Simulation summary

| compound | space group | system | theory | result | experimental value |
|---|---|---|---|---|---|
| gallium phosphide | P63mc, #186 | using the GaAs cell parameters | HSE | theoretical band gap 1.4 eV | GaP (P63mc): band gap = 2.19 eV (nanostructure, film, 10 K, photoluminescence excitation) |
| NbW3Si8 | Cmmm, #65 | ε_[010] = +1%, uniaxial | DFT-LDA | density of states N(E) averaged over approximately EF ± 0.4 eV 0.237 states/eV per atom | - |